Al, (001) surface slab, about 10 Å thick, with Ni for the outermost Al by LDA → work function φ 4.63 eV
hexagonal GeSb$_2$Te$_4$, (10-11) facet, 3.7 Å film by r2SCAN → work function φ 5.02 eV
hcp Rh in #194, (0001) facet, 8.8 Å film by revPBE → work function φ 4.92 eV [experiment: Rh (Fm-3m): work function = 4.9 eV (polycrystal, Richardson fit with A = 100, thermionic emission)]
rhombohedral RuCoAl$_4$ in #166, (11-20) facet, 4.0 Å film by PBE → work function φ 4.15 eV
orthorhombic WTe$_2$, 2D form, 3 layers by PBEsol → work function φ 4.32 eV [experiment: WTe2 (Pmn21): work function = 4.9 eV ((001) face, laser ARPES)]
rhombohedral Si$_2$CGe in #160, (11-20) facet, 10.0 Å film by revPBE+D3(BJ) → work function φ 4.34 eV
monoclinic Nb$_2$AsP in #8, (010) facet, 5.1 Å film by LDA → work function φ 4.39 eV
orthorhombic HfTa$_2$Nb$_2$C$_5$ in #44, (010) facet, 6.7 Å film by r2SCAN → work function φ 3.38 eV